Q: What does BEEF-vdW give for Pb7Bi4Se13 (C2/m)?
A: The ΔE_f is -0.50 eV/atom.

In the lab, Tl2SeO4 (Pnma) shows a volume of 18.91 Å³/atom (diffraction).
Task: estimate the LAK result for Tl2SeO4 (Pnma).
Answer: volume 19.4 Å³ per atom

When Ba2InSe5Y (Cmc21) is measured, the band gap is 2.31 eV (powder, diffuse reflectance).
Q: What does DD-RSH-CAM with spin-orbit coupling give for Ba2InSe5Y (Cmc21, orthorhombic) (structure relaxed with r2SCAN+rVV10)?
A: The theoretical band-gap energy is 2.38 eV.

In experiments on Ba3P4S16Tb2 (Pbcn), the volume is 24.74 Å³/atom (293 K, diffraction).
Q: What does LDA give for Ba3P4S16Tb2 (Pbcn, orthorhombic)?
A: The volume is 23.2 Å³ per atom.

Q: What does r2SCAN give for cubic perovskite strontium germanate?
A: The single-crystal elastic constant C33 is 332 GPa, the single-crystal elastic constant C44 is 163 GPa and the single-crystal elastic constant C66 is 163 GPa.

Q: What does mBJ give for BIn2O12P3 (P63/m, hexagonal) (with r2SCAN cell and atomic positions)?
A: The theoretical direct gap E_g^dir is 6.44 eV.

Q: What does r2SCAN give for cubic Laves phase LuAl2 (Fd-3m)?
A: The energy required to separate the solid into free neutral atoms is 4.37 eV/atom.

Task: estimate the rVV10 result for spinel CoCr2O4 (Fd-3m).
Answer: spin moment per Co atom 2.23 μ_B and spin moment per Cr atom 2.31 μ_B

Task: estimate the PBE+D3 result for Tl4PbTe3 (I4/mcm).
Answer: ΔE_f -0.31 eV/atom

Q: What does BLYP give for Mn3Sn (P63/mmc, hexagonal)?
A: The net spin moment is 0.53 Bohr magnetons per atom.

Experimentally, CaZrO3 (Pnma) has a = 4.02 Å (perovskite, pseudocubic cell, on the paper's own axes).
Q: What does vdW-DF3-opt2 give for orthorhombic calcium zirconate?
A: The lattice constant a is 5.769 Å, the unit cell dimension b is 8.002 Å and the cell length c is 5.567 Å.

Task: estimate the r2SCAN result for C15 LaRh2 (Fd-3m).
Answer: energy required to separate the solid into free neutral atoms 5.67 eV/atom

In experiments on Sc2O3 (Ia-3), the band gap is 6.0 eV (approximate).
Q: What does HSE06 give for cubic scandium oxide?
A: The theoretical direct gap E_g^dir is 5.71 eV.

Task: estimate the revPBE+D3 result for IrO2 (P42/mnm).
Answer: spin moment per Ir atom 0.00 μ_B

In experiments on MgAl2O4 (Fd-3m), the formation enthalpy is -2299.1 kJ/mol (spinel, 298.15 K, about 15% inversion).
Task: estimate the BEEF-vdW result for normal spinel magnesium aluminate.
Answer: ΔE_f -3.00 eV/atom

Experiment gives AgMg (Pm-3m) a volume of 18.16 Å³/atom (diffraction).
Q: What does AM05 give for B2 AgMg?
A: The volume is 17.8 Å³ per atom.